Simulation summary

Crystal	Space group	Case	experiment	Functional	Remark	Result
MnCd2CuS4	I-42m, no. 121	(101) slab	-	DFT (r2SCAN)	-	workfunction 5.7 eV
RhCaGe3	Pm-3n, no. 223	-	-	DFT (r2SCAN)	-	mass per unit volume 6.54 g/cm³; formation energy ΔEcp relative to the most competing phases 32 meV per atom; cohesive energy 4.40 eV per atom; N(EF) 0.29 per eV per atom
AlGaSeS2	P-3m1, no. 164	-	-	r2SCAN+rVV10	-	formation energy per atom -1.0 eV per atom
WTa2Al2MgN6	Cmcm, no. 63	(310) slab	-	DFT (r2SCAN)	-	surface formation energy 2.5 J/m²
fluorite-type NiSi2	-	-	-	DFT (r2SCAN)	-	transport spin polarisation Pt (negative for minority spin) 0.00 %; smallest principal value of the plasma frequency tensor 5.46 eV; largest principal plasma frequency 5.46 eV; product of bulk resistivity and electron mean free path 13.6 10⁻¹⁶ Ω m²; best-axis ρλ product 13.6 10⁻¹⁶ Ω m²; resistivity–mean free path product along the least favorable axis 13.6 10⁻¹⁶ Ω m²
Co8AgLi7C32O32	Cm, no. 8	(201) slab, non-spin-polarized	-	DFT (r2SCAN)	perhaps lowered by a distortion	surface formation energy 0.2 J/m²
Cu3Sc2GaO6	P63/mcm	-	-	DFT (r2SCAN)	-	calculated energy band gap 2.3 eV
TiNi2O4	Fd-3m, no. 227	-	-	r2SCAN+U	-	calculated Eg^dir 3.61 eV
Hf3GeO8	P-43m, no. 215	(221) slab	-	DFT (r2SCAN)	-	surface formation energy 1.6 J/m²
Au3CuTa8	Pmmm, no. 47	neutral Cu monovacancy, Cu-rich conditions	-	DFT (r2SCAN)	-	formation energy 1.6 eV
Fe3Si	P63/mmc, no. 194	-	Fe3Si (Fm-3m): volume = 11.34 Å³/atom (diffraction)	DFT (r2SCAN)	-	average volume per atom 11 Å³ per atom
NaGaO2	Pna21	(110) surface	-	DFT (r2SCAN)	-	surface formation energy 1.1 J/m²